Q: What does DFT-LDA give for Co4GeSi3 (P21) (remark: doubtful)?
A: The density of electronic states g(E) within roughly 0.4 eV on either side of the Fermi level is 0.369 states/eV per atom.

Q: What does PET-OMat-S (machine-learned potential) give for ordered InP₀.₅Sb₀.₅ (R3m, No. 160)?
A: The incompressibility is 43 GPa.

Q: What does MEAM (force field) give for rock-salt TiC (Fm-3m, No. 225) (at 6 GPa) (remark: without LO-TO splitting)?
A: The highest Γ-point phonon frequency is 690 1/cm.

Task: estimate the r²SCAN+rVV10 result for InGa₂P₂Sb (P3m1, No. 156).
Answer: theoretical electronic band gap 0.00 eV

Task: estimate the GGA-PBE result for ordered AlSb₀.₂₅As₀.₅P₀.₂₅ (P-42m, No. 111) (on the lattice of Ga4SbAs2P).
Answer: CBM effective mass 0.16 m₀

Task: estimate the GGA-PBE result for Cu₅Co₃ (P-6m2, No. 187) (at 8 GPa).
Answer: magnetization M 0.60 μB per atom

Q: What does GGA-PBEsol give for CdHgSSe (R3m) (+2.4% uniaxial strain along [0001], other dimensions held)?
A: The strain energy is 4.094 meV/atom and the uniaxial stress σ (positive in tension) is 2.039 GPa.

Experiment gives KScF4 (C2/m) a volume of 16.71 Å³/atom (293 K, diffraction).
Task: estimate the GGA-PBEsol result for KScF₄ (I-4m2, No. 119).
Answer: V/N 16.2 A^3/atom